{"compound": "Hf6AlSiC4", "space_group": "P-6m2", "method": "MACE-MPA-0 (machine-learned potential)", "B0 [GPa]": 187}
{"compound": "PbSbS2Br", "space_group": "C2/m", "system": "under uniaxial strain of -1% in the [100] direction", "method": "WC", "energy difference ΔE with respect to the unstrained lattice [meV/atom]": 0.346, "σ (uniaxial, tension positive) [GPa]": -0.387}
{"compound": "Mg2ZnO3", "space_group": "P-3m1", "system": "under uniaxial strain of -2% in the [0001] direction", "method": "rigid-ion Morse (force field)", "cell volume per atom [Å3/atom]": 9}
{"compound": "TiAl2NbCo8", "space_group": "R3m", "method": "LDA", "net magnetic moment μ [μB per atom]": 0.3}
{"compound": "Li8ZrO6", "space_group": "R-3", "method": "HSE06@PBE", "calculated minimum direct band gap [eV]": 7.238}
{"compound": "Sn2ZnTe3", "space_group": "P-3m1", "method": "SevenNet-0 (machine-learned potential)", "ΔEf [eV/atom]": -0.3}
{"compound": "Hf4P2TeSe3Cl2", "system": "atomically thin sheet", "method": "HSE06@PBE", "remark": "doubtful: the step to a band edge, which was taken from another method's bands, may not hold here", "conduction band minimum below the vacuum level [eV]": 4.7}
{"compound": "HgSiN2", "space_group": "R3m", "method": "PET-OMAD-S (machine-learned potential)", "ΔEf [eV/atom]": 0.1}
{"compound": "LiPdGa2", "space_group": "Fm-3m", "method": "PBEsol", "remark": "without LO-TO splitting", "highest-frequency Γ mode without LO–TO splitting [cm⁻¹]": 358}
{"compound": "Zn2SeTe", "space_group": "P-4m2", "method": "PBEsol", "lowest optical phonon frequency at Γ (imaginary shown as negative) [cm⁻¹]": 56.47}
{"compound": "Cd2SnGeO6", "space_group": "R3", "system": "at 12 GPa", "method": "PET-OMAD-S (machine-learned potential)", "cell volume per atom [Å3/atom]": 11}
{"compound": "InAlN2", "space_group": "Pna21", "method": "PET-OMat-S (machine-learned potential)", "ΔEf [eV/atom]": -0.7}
{"compound": "TaNb3P4", "space_group": "C2", "system": "under uniaxial strain of +2.25% in the [100] direction", "method": "WC", "energy difference ΔE with respect to the unstrained lattice [meV/atom]": 9.188, "σ (uniaxial, tension positive) [GPa]": 8.296}
{"compound": "B2 CoGa", "space_group": "Pm-3m", "system": "under uniaxial strain of -0.8% in the [111] direction", "method": "r2SCAN", "cell volume per atom [Å3/atom]": 12, "experiment": "unstrained CoGa (Pm-3m): volume 11.98 Å³/atom (diffraction)"}
{"compound": "Ag3Cu3Sn2", "space_group": "Pm", "method": "PET-OMat-S (machine-learned potential)", "ΔEf [eV/atom]": 0.0}
{"compound": "2H-Si", "method": "LDA", "calculated energy band gap [eV]": 0.3, "experiment": "band gap 1.2 eV (4-layer polytype, optical transmission)"}